DFT results

1. TiWAg2S4 (P3m1, trigonal), at 1 GPa: PBEsol theoretical band gap 0.00 eV
2. VSnSe4, two-dimensional (2D) nanosheet, +1% in-plane uniaxial strain perpendicular to the shortest lattice vector: HSE06 theoretical band gap 0.00 eV
3. Ag2CuSn (Pmm2, orthorhombic), -1% uniaxial deformation along [001]: PBE theoretical band gap 0.00 eV
4. vacancy-ordered double perovskite Rb2PdCl6: GW (G₀W₀@PBE) theoretical band gap 3.59 eV
5. cubic RuTe2, +2% isotropic strain within the (001) plane: r²SCAN theoretical band gap 0.34 eV; vs experimental value: unstrained RuTe2 (Pa-3): band gap = 0.39 eV (single crystal, optical absorption)
6. Y2AlBN4 (Cm, monoclinic): PBE theoretical band gap 1.80 eV
7. CuZn2GaSe4 (R3m, rhombohedral): r²SCAN theoretical band gap 0.00 eV
8. InGaAl2O6 (R3, rhombohedral), +1.5% uniaxial deformation along [11-20]: HSE06@PBE theoretical band gap 4.67 eV
9. Pd3Ni5Si8 (Cm, monoclinic), +1.5% uniaxial deformation along [001]: LDA theoretical band gap 0.00 eV
10. SnZnSe2 (I4/mcm, tetragonal): r²SCAN theoretical band gap 0.00 eV
11. β-GaSe (P63/mmc, hexagonal), shear strain of +1.12% between the [1-100] and [0001] directions: SCAN theoretical band gap 1.25 eV; vs experimental value: unstrained GaSe (P63/mmc): band gap = 2.0 eV
12. RbBiO2 (C2/c, monoclinic): HSE06 theoretical band gap 3.16 eV
13. InGa2Sb2As (Imm2, orthorhombic), using the InAl2Sb2As cell parameters: RPBE theoretical band gap 0.00 eV
14. In3GaN4 (P3m1): HSE06 theoretical band gap 0.83 eV
15. MgGeP2 (I-42d, tetragonal), using the MgSiP2 cell parameters: HSE06@PBE theoretical band gap 1.85 eV; vs experimental value: unstrained MgGeP2 (sphalerite, F-43m): band gap = 2.0 eV
16. Ca2LaNbO6 (Fm-3m, cubic): PBEsol theoretical band gap 2.97 eV
17. cubic SnTiO3 (Pm-3m, cubic): WC theoretical band gap 1.03 eV; vs experimental value: SnTiO3 (R-3): band gap = 1.82 eV (powder, diffuse reflectance)
18. ordered Sn0.5Ge0.5Te (Pmn21, orthorhombic): r2SCAN+rVV10 theoretical band gap 0.18 eV
19. InGaAl4P6 (C222, orthorhombic), +1.5% strain along the [010] axis, no transverse cell relaxation: GLLB-SC theoretical band gap 2.73 eV
20. Hf4CP4 (I4/mmm), -3.6% biaxial strain in the (001) plane: PBEsol theoretical band gap 0.00 eV
21. Sc2Ge2Te5 (P-3m1, trigonal): PBEsol0 theoretical band gap 1.67 eV
22. WSSe (P-6m2, hexagonal): GFN1-xTB (tight binding) theoretical band gap 0.29 eV; vs experimental value: WSSe (P3m1): optical gap = 1.84 eV (film, 1 layer, photoluminescence band centre)
23. MgZn5O6 (P3m1, trigonal), +1% isotropic strain within the (0001) plane: HSE06@PBE theoretical band gap 2.81 eV
24. Nb2Ni3Ag (R-3m, rhombohedral): MS2 theoretical band gap 0.00 eV
25. MoAl3 (I4/mmm, tetragonal): optB88-vdW theoretical band gap 0.00 eV; vs experimental value: MoAl3 (phase not stated): band gap = 0 eV (metallic, no gap)
26. open-framework Si (Si24), at 8 GPa: LDA theoretical band gap 0.29 eV; vs experimental value: Si (Cmcm) at ambient pressure: band gap = 1.29 eV (powder, optical absorption edge)
27. NaLiSe (F-43m, cubic), -2.25% (001) biaxial strain, out-of-plane dimension fixed: PBE theoretical band gap 2.64 eV
28. ordered MgSe0.4Te0.6 (C2/m, monoclinic), shear strain of +2.25% between the [100] and [010] directions: PBE0 theoretical band gap 2.14 eV
29. CdMnTe2 (Cm, monoclinic), +3% strain along the [100] axis, no transverse cell relaxation: HSE06 theoretical band gap 2.13 eV; vs experimental value: unstrained CdMnTe2 (alloy, F-43m): band gap = 2.2 eV (293 K, optical absorption edge)
30. Ag4Bi (Ccce, orthorhombic), at 0.5 GPa: PBE theoretical band gap 0.00 eV
31. HfO2 (P3221, trigonal): HSE06@PBE theoretical band gap 6.03 eV; vs experimental value: HfO2 (monoclinic, P21/c): band gap = 6.0 eV (approximate)
32. TiAl (Cmcm, orthorhombic): r²SCAN theoretical band gap 0.00 eV; vs experimental value: TiAl (P4/mmm): band gap = 0 eV (metallic, no gap)